{"formula": "Ge7Si5", "sg": "No. 6", "case": "neutral antisite silicon on the germanium sublattice (site 7 of 7), 24-atom cell", "xc": "PBEsol", "computed widest gap near the Fermi level [eV]": 0.389, "computed gap between filled and empty levels [eV]": 0.389}
{"formula": "hexagonal perovskite Ta4Ba5O15", "case": "substitutional iridium on the tantalum site (3-fold site), 1 in 4", "xc": "PBE0", "remark": "doubtful: the run may have ended in a false, metastable or unconverged electronic or spin state", "computed widest gap near the Fermi level [eV]": 1.474, "computed gap between filled and empty levels [eV]": 0.000, "lab value": "undoped Ta4Ba5O15 (P-3m1): band gap = 4.5 eV (powder, diffuse reflectance)"}
{"formula": "scheelite-type CrSrO4", "xc": "LDA+U", "computed widest gap near the Fermi level [eV]": 2.697, "computed gap between filled and empty levels [eV]": 2.697, "lab value": "CrSrO4 (P21/c): band gap = 2.44 eV (powder, UV-visible diffuse reflectance)"}
{"formula": "NiLa2GeO6", "sg": "No. 12", "case": "substitutional aluminum on the germanium site, 1 in 4", "xc": "r2SCANh", "remark": "not the ground state", "computed widest gap near the Fermi level [eV]": 2.865, "computed gap between filled and empty levels [eV]": 0.000, "net spin moment of the cell [μB]": 7, "largest spin moment on one atom [μB]": 1.657}
{"formula": "2H-WTe2", "sg": "P63/mmc", "xc": "rev-vdW-DF2", "computed widest gap near the Fermi level [eV]": 0.784, "computed gap between filled and empty levels [eV]": 0.784, "lab value": "WTe2 (Pmn21): band gap = 0.07 eV (nanostructure, 1 layer, micro-focus laser ARPES at 30-40 K)"}
{"formula": "Al3Ga3InAs7", "sg": "No. 8", "case": "neutral antisite aluminum on the gallium sublattice (site 3 of 3), 42-atom cell", "xc": "PBEsol", "computed widest gap near the Fermi level [eV]": 0.311, "computed gap between filled and empty levels [eV]": 0.311}
{"formula": "ordered ZnS0.75Te0.25", "sg": "No. 38", "case": "neutral antisite tellurium on the sulfur sublattice (site 2 of 2), 32-atom cell", "xc": "r2SCAN+D3(BJ)-ATM+SOC", "computed widest gap near the Fermi level [eV]": 1.271, "computed gap between filled and empty levels [eV]": 1.271}
{"formula": "ordered Cd0.5Hg0.5Te", "sg": "No. 156", "case": "substitutional zinc on the mercury site (site 2 of 2), 1 in 8", "xc": "r2SCAN", "computed widest gap near the Fermi level [eV]": 0.346, "computed gap between filled and empty levels [eV]": 0.346}
{"formula": "Mg2TeCl2", "sg": "No. 166", "xc": "B3LYP", "computed widest gap near the Fermi level [eV]": 2.490, "computed gap between filled and empty levels [eV]": 2.490}
{"formula": "InLiRb2F6", "sg": "No. 225", "xc": "vdW-DF3-opt1", "computed widest gap near the Fermi level [eV]": 5.526, "computed gap between filled and empty levels [eV]": 5.526}
{"formula": "Ga2Se3", "sg": "No. 109", "xc": "CAM-B3LYP", "computed widest gap near the Fermi level [eV]": 5.450, "computed gap between filled and empty levels [eV]": 5.450, "lab value": "Ga2Se3 (phase not stated): band gap = 1.9 eV"}
{"formula": "ReSi5N8", "sg": "No. 1", "case": "middle pair", "xc": "WC", "remark": "doubtful", "computed widest gap near the Fermi level [eV]": 0.730}
{"formula": "YI3", "case": "sheet", "xc": "HSE06", "computed widest gap near the Fermi level [eV]": 4.157, "computed gap between filled and empty levels [eV]": 4.157}
{"formula": "GaCaLiF6", "sg": "No. 149", "xc": "TASK", "computed widest gap near the Fermi level [eV]": 9.930, "computed gap between filled and empty levels [eV]": 9.930}
{"formula": "ordered PbS0.5Te0.5", "sg": "No. 26", "xc": "mBJ", "computed widest gap near the Fermi level [eV]": 0.674, "computed gap between filled and empty levels [eV]": 0.674}
{"formula": "ZnCdMgS3", "sg": "No. 8", "case": "neutral antisite magnesium on the cadmium sublattice, 36-atom cell", "xc": "HSE06", "computed widest gap near the Fermi level [eV]": 3.247, "computed gap between filled and empty levels [eV]": 3.247}
{"formula": "ordered MoS1.5Te0.5", "sg": "No. 25", "xc": "rVV10", "computed widest gap near the Fermi level [eV]": 0.399, "computed gap between filled and empty levels [eV]": 0.399}
{"formula": "CoI3", "sg": "No. 12", "case": "neutral interstitial hydrogen, 32-atom cell", "xc": "BEEF-vdW", "computed widest gap near the Fermi level [eV]": 0.520, "computed gap between filled and empty levels [eV]": 0.520}
{"formula": "palmierite-type V2Ba3O8", "case": "substitutional calcium on the barium site (6-fold site), 8.33% Ca", "xc": "HISS", "computed widest gap near the Fermi level [eV]": 6.259, "computed gap between filled and empty levels [eV]": 6.259, "lab value": "undoped V2Ba3O8 (rhombohedral, R-3m): optical gap = 4.0 eV (fundamental absorption boundary, optical absorption)"}
{"formula": "antifluorite Mg2Ge", "sg": "Fm-3m", "xc": "DD-RSH-CAM", "computed widest gap near the Fermi level [eV]": 0.451, "computed gap between filled and empty levels [eV]": 0.451, "lab value": "band gap = 0.74 eV (extrapolated to 0 K)"}
{"formula": "Sc4C3", "sg": "No. 220", "case": "substitutional bromine on the carbon site, 1 in 12", "xc": "DD-PBE0", "remark": "doubtful: the moment doesn't fit the electron count, so bands are partly filled on this k-mesh", "computed widest gap near the Fermi level [eV]": 0.278, "computed gap between filled and empty levels [eV]": 0.000, "net spin moment of the cell [μB]": 1.5, "largest spin moment on one atom [μB]": 0.131}
{"formula": "ordered BeSn0.5Si0.5As2", "sg": "No. 82", "case": "substitutional gallium on the beryllium site (site 2 of 2), 1 in 10", "xc": "HSE06", "computed widest gap near the Fermi level [eV]": 1.296, "computed gap between filled and empty levels [eV]": 0.000}
{"formula": "CuAu-ordered InCuS2", "case": "substitutional ruthenium on the indium site, 1 in 8", "xc": "HSE06", "computed widest gap near the Fermi level [eV]": 0.770, "computed gap between filled and empty levels [eV]": 0.770, "net spin moment of the cell [μB]": 1, "largest spin moment on one atom [μB]": 0.637, "lab value": "undoped InCuS2 (chalcopyrite, I-42d): band gap = 1.53 eV (300 K)"}
{"formula": "ordered Mg0.4Zn0.6S", "sg": "No. 119", "xc": "EV93", "computed widest gap near the Fermi level [eV]": 3.214, "computed gap between filled and empty levels [eV]": 3.214}
{"formula": "Al2Zn3Se6", "sg": "No. 146", "xc": "PBEsol0", "computed widest gap near the Fermi level [eV]": 3.373, "computed gap between filled and empty levels [eV]": 3.373}
{"formula": "ordered Rb2S0.5Se0.5", "sg": "No. 166", "case": "substitutional cesium on the rubidium site (10-fold site), 1 in 16", "xc": "r2SCAN+D3(BJ)-ATM", "computed widest gap near the Fermi level [eV]": 2.275, "computed gap between filled and empty levels [eV]": 2.275}
{"formula": "Cu3KRb2As2", "sg": "No. 166", "xc": "r2SCAN", "computed widest gap near the Fermi level [eV]": 1.615, "computed gap between filled and empty levels [eV]": 1.615}
{"formula": "Ba2SiS4", "sg": "No. 40", "xc": "DD-PBE0", "computed widest gap near the Fermi level [eV]": 4.658, "computed gap between filled and empty levels [eV]": 4.658}
{"formula": "wurtz-stannite HgCu2SiS4", "xc": "DD-PBE0", "computed widest gap near the Fermi level [eV]": 1.435, "computed gap between filled and empty levels [eV]": 1.435}
{"formula": "CuY2S2Te2O14", "sg": "No. 2", "xc": "HISS", "remark": "doubtful", "computed widest gap near the Fermi level [eV]": 5.191}
{"formula": "NiRu2Ba3O9", "sg": "No. 164", "case": "neutral antisite nickel on the ruthenium sublattice, 30-atom cell", "xc": "PBEsol0", "remark": "not the ground state; doubtful", "computed widest gap near the Fermi level [eV]": 0.725, "computed gap between filled and empty levels [eV]": 0.000, "net spin moment of the cell [μB]": 8, "largest spin moment on one atom [μB]": 2.016}
{"formula": "gamma-Si3N4", "case": "substitutional rhodium on the silicon site (4-fold site), 4.17% Rh", "xc": "PBEsol+SOC", "computed widest gap near the Fermi level [eV]": 1.752, "computed gap between filled and empty levels [eV]": 0.000, "lab value": "undoped Si3N4 (c (cubic), Fd-3m): band gap = 4.8 eV"}